compound  space group  system  experimental value  method  calculated band gap [eV]
Co3Ag2Ni  C2/m  -  -  DFT-LDA  0.00
PbCd5S6  R3  -  -  HSE06 hybrid DFT  1.87
MgTe  No. 166  (0001)-plane biaxial strain: +1%, cell clamped out of plane  unstrained MgTe (F-43m): band gap 3.6 eV  HSE06+D3(BJ)  2.48
Sc$_3$Ga$_4$Si$_2$  No. 189  -  -  r²SCAN+SOC  0.00
BeZnTe$_2$  No. 122  -  -  HLE16  2.92
Zr$_2$PbAsTe$_2$  No. 115  -  -  HSE06+D3(BJ)  0.00
FrAlO$_2$  No. 227  -  -  r²SCAN0  7.06
Al$_3$BN$_3$P  No. 156  -  -  HSE06 hybrid DFT  2.41